Simulation summary

When tetragonal LaIr$_2$B$_2$N (space group I4/mmm) is calculated with r2SCAN+rVV10+SOC, the mean atomic volume is 12.7 Å^3/atom. When rhombohedral Mg$_2$HgZn$_2$Te$_5$ (space group R3m) (P = 0.5 GPa) is calculated with HSE06, the mean atomic volume is 31.8 Å^3/atom. When InGa3P4 (space group Amm2) is calculated with GGA-PBEsol, the mean atomic volume is 22.6 Å^3/atom. When rhombohedral Ga$_4$BP$_4$Sb (space group R3m) (P = 3 GPa) is calculated with SevenNet-l3i5 (machine-learned potential), the mean atomic volume is 19.4 Å^3/atom. We ran SCAN on LaRu2GeP (space group I4mm) and found that its mean atomic volume is 17.7 Å^3/atom. We ran r2SCAN-L on tetragonal MoPd$_4$ (space group I4/m) (+2% isotropic strain within the (001) plane) and found that its mean atomic volume is 15.3 Å^3/atom. We ran SevenNet-l3i5 (machine-learned potential) on orthorhombic Mo$_4$C$_3$Si (space group Pmm2) and found that its mean atomic volume is 11.5 Å^3/atom. We ran PET-MAD-S 1.6 (machine-learned potential) on Al3As2Sb (space group P3m1) and found that its mean atomic volume is 25.1 Å^3/atom. When rhombohedral ScTlS$_2$ (space group R$\bar{3}$m) is calculated with vdW-DF3-opt1, the mean atomic volume is 22.5 Å^3/atom. We ran GGA-PBEsol on double perovskite Ba$_2$ScSbO$_6$ (+1.5% isotropic strain within the (001) plane) and found that its mean atomic volume is 14.0 Å^3/atom. When AlBN2 (space group P-4m2) (-4.5% uniaxial strain along [100]) is calculated with GGA-PBEsol, the mean atomic volume is 7.8 Å^3/atom. We ran AM05 on cubic CoS (cobaltous sulfide) (space group F$\bar{4}$3m) and found that its mean atomic volume is 14.6 Å^3/atom. As measured, CoS (P63/mmc) has a volume of 12.66 Å³/atom (diffraction). When trigonal LaAuSb (space group P3m1) is calculated with rev-vdW-DF2, the mean atomic volume is 26.8 Å^3/atom. When LaAuSb (P63/mmc) is measured, the volume is 26.13 Å³/atom (295 K, diffraction). We ran r²SCAN on stannite Cu$_2$ZnGeTe$_4$ (-3% [110] uniaxial strain) and found that its mean atomic volume is 26.8 Å^3/atom. We ran r²SCAN on rhombohedral K$_3$PS$_3$ (space group R3m) and found that its mean atomic volume is 27.4 Å^3/atom. We ran HSE06 on orthorhombic SrSbNO$_2$ (space group Ima2) and found that its mean atomic volume is 13.0 Å^3/atom.